We ran optB88-vdW on CdZnSe₂ [R3m] (remark: without LO-TO splitting) and found that its top optical phonon is 201 cm⁻¹.

We ran DFT (r2SCAN) on RhCuAl [F-43m] (remark: without LO-TO splitting) and found that its top optical phonon is 282 cm⁻¹.

In experiments on LaB6 (Pm-3m) at ambient pressure, the resistivity is 15 μΩ cm (300 K). We ran DFT (r2SCAN) on lanthanum hexaboride (LaB₆) [Pm-3m] (at 5 GPa) and found that its resistivity at 300 K is 6.3 μΩ cm.

We ran DFT (r2SCAN) on NbMo₃N₄ [P-6m2] and found that its bulk modulus is 358 GPa.

Experiment gives Ti2InC (P63/mmc) at ambient pressure a resistivity of 20 μΩ cm (polycrystal, 295 K). When Ti₂InC [P6₃/mmc] (at 5 GPa) is calculated with DFT-PBEsol, the resistivity at 300 K is 10.6 μΩ cm.

We ran DFT (r2SCAN) on rock-salt lanthanum phosphide [Fm-3m] (+1.5% uniaxial strain along [001]) (remark: doubtful: the gap is so narrow that the bands may be crossed or inverted) and found that its calculated band gap is 0.11 eV.

Experiment gives unstrained SiC (β, F-43m) a bulk modulus of 220 GPa. When 3C-silicon carbide [F-43m] (-2.4% biaxial strain in the (001) plane) is calculated with DFT-PBEsol, the bulk modulus is 251 GPa.

When delafossite silver indium oxide (+3.6% biaxial strain in the (0001) plane) is calculated with DFT-PBEsol (remark: doubtful: the gap is so narrow that the bands may be inverted), the mean electron mass is 0.30 electron masses.

Experiment gives unstrained Sc (P63/mmc) a highest zone-centre phonon of 230.5 cm⁻¹ (inelastic neutron scattering). We ran PET-OMAD-S (machine-learned potential) on alpha-scandium (-1.5% uniaxial strain along [0001]) (remark: without LO-TO splitting) and found that its top optical phonon is 205 cm⁻¹.

We ran TPSS on MoAlN2 [P3m1] and found that its density of states within about 0.2 eV of the Fermi level is 0.756 states/eV per atom and its mean Fermi velocity is 2.296 10⁵ m/s.

Experiment gives GaP (F-43m) at ambient pressure a C44 of 70.47 GPa (single crystal, 300 K), a Poisson's ratio of 0.31 (single crystal), a longitudinal speed of sound of 6.32 km/s (298 K) and a transverse speed of sound of 3.75 km/s. Experiment gives GaP (zincblende, F-43m) at ambient pressure a Debye temperature of 460 K (0 K). When zinc-blende gallium phosphide (at 0.5 GPa) is calculated with DFT-PBEsol, the elastic constant C44 is 67.12 GPa, the Poisson's ratio (Hill average) is 0.247, the longitudinal speed of sound in a polycrystal is 6.136 km/s, the transverse speed of sound in a polycrystal is 3.558 km/s and the elastic Debye temperature is 433.1 K.

We ran DFT-PBEsol on VZrC2 [P-6m2] and found that its resistivity times mean free path, ρλ (mean over directions) is 17.65 10⁻¹⁶ Ω m², its resistivity times mean free path, ρλ (in the basal plane) is 28.37 10⁻¹⁶ Ω m², its resistivity times mean free path, ρλ (along c) is 10.05 10⁻¹⁶ Ω m² and its Poisson's ratio (Hill average) is 0.340.

When Na₂LiCo₃O₆ [C2/m] is calculated with DFT-PBEsol, the bulk modulus is 154 GPa.

As measured, Ag2HgI4 (P-42m) has a volume of 36.41 Å³/atom (diffraction). When silver mercury iodide (Ag₂HgI₄) [P-42m] is calculated with DFT (r2SCAN), the volume is 38.4 Å³ per atom.

When ZnS (F-43m) is measured, the highest zone-centre phonon is 277 cm⁻¹ (Raman scattering at room temperature). When zinc-blende ZnS [F-43m] is calculated with DFT-PBEsol (remark: without LO-TO splitting), the top optical phonon is 280 cm⁻¹.

We ran WC on C54 TiSi2 [Fddd] and found that its density of states within about 0.2 eV of the Fermi level is 0.363 states/eV per atom.

When Li2O [Fm-3m] (at 2 GPa) is calculated with hybrid DFT (HSE06), the calculated smallest direct gap is 7.247 eV.

When K₃Li [Fm-3m] is calculated with DFT-PBEsol, the bulk modulus is 5 GPa.

When hcp titanium (-3.6% biaxial strain in the (0001) plane) is calculated with DFT (LDA) (remark: doubtful), the mean Fermi velocity is 2.426 10⁵ m/s.

When rock-salt calcium sulfide (+1.2% uniaxial strain along [001]) is calculated with PBE+D3(BJ) (remark: doubtful), the mean electron mass is 0.42 electron masses.

When RuCu₂Al [P-3m1] (on the lattice of AgCu2Al) is calculated with DFT-PBEsol (remark: doubtful), the mean Fermi velocity is 2.918 10⁵ m/s.

When MoCoRhCu [I-4m2] is calculated with PET-OMat-S (machine-learned potential), the elastic constant C44 is 117.3 GPa, the Poisson's ratio (Hill average) is 0.345, the longitudinal speed of sound in a polycrystal is 5.596 km/s, the transverse speed of sound in a polycrystal is 2.719 km/s and the elastic Debye temperature is 387.3 K.

When MgZn3O4 [Pm-3m] is calculated with DFT-PBEsol, the energy of formation is -1.72 eV per atom.

We ran DFT-PBEsol on Zn₂STe [P3m1] (remark: doubtful: the gap is so narrow that the bands may be inverted) and found that its hole mass (harmonic mean over directions) is 0.217 m_e.